{"formula": "wurtzite-derived Zn2PN3", "xc": "HSEsol", "length of lattice vector a [Å]": 9.277, "lattice parameter b [Å]": 5.412, "lattice constant c [Å]": 4.894, "lab value": "a = 9.418, b = 5.44, c = 4.948 Å (powder X-ray diffraction, on the paper's own axes)"}
{"formula": "CsCl-type ZrRu", "xc": "r²SCAN0", "length of lattice vector a [Å]": 3.251, "lab value": "a = 3.253 Å (diffraction)"}
{"formula": "O2 Sr1", "sg": "I4/mmm", "xc": "optB88-vdW", "length of lattice vector a [Å]": 3.543, "lattice constant c [Å]": 6.725, "lab value": "a = 5.03 Å (CaC2 type, larger face-centred tetragonal cell)"}
{"formula": "MgNi3C", "sg": "Pm-3m", "xc": "rev-vdW-DF2", "length of lattice vector a [Å]": 3.802, "lab value": "a = 3.812 Å (powder)"}
{"formula": "1T-ZrS2", "xc": "revTPSS", "remark": "it relaxed far from the starting structure", "length of lattice vector a [Å]": 3.662, "lattice constant c [Å]": 7.569, "lab value": "a = 3.68, c = 5.85 Å (CdI2 type)"}
{"formula": "Er1 Pt3", "sg": "Pm-3m", "xc": "r²SCAN", "length of lattice vector a [Å]": 4.066, "lab value": "a = 4.05 Å (ordered Cu3Au type)"}
{"formula": "Zn2In2S5", "sg": "R3m", "xc": "r²SCAN", "length of lattice vector a [Å]": 3.882, "lattice constant c [Å]": 45.786, "lab value": "a = 3.85, c = 46.27 Å (diffraction)"}
{"formula": "FeTe2O5Br", "sg": "P21/c", "xc": "PBE", "length of lattice vector a [Å]": 13.648, "lattice parameter b [Å]": 6.693, "lattice constant c [Å]": 14.733, "unit cell parameter beta [deg]": 108.15}
{"formula": "stannite Cu2CoSnS4", "xc": "optB86b-vdW", "length of lattice vector a [Å]": 5.381, "lattice constant c [Å]": 10.627, "lab value": "a = 5.4, c = 10.796 Å (stannite, powder XRD)"}
{"formula": "AgInTe2", "sg": "I-42d", "xc": "LDA", "length of lattice vector a [Å]": 6.354, "lattice constant c [Å]": 12.631, "lab value": "a = 6.42, c = 12.59 Å (chalcopyrite, 298 K)"}
{"formula": "blue bronze K3Mo10O30", "xc": "vdW-DF2", "length of lattice vector a [Å]": 18.823, "lattice parameter b [Å]": 7.673, "lattice constant c [Å]": 10.232, "unit cell parameter beta [deg]": 118.69}
{"formula": "B4 Mn3", "sg": "Immm", "xc": "revTPSS", "length of lattice vector a [Å]": 2.934, "lattice parameter b [Å]": 2.952, "lattice constant c [Å]": 12.590, "lab value": "a = 2.96, b = 3.032, c = 12.86 Å (diffraction, on the paper's own axes)"}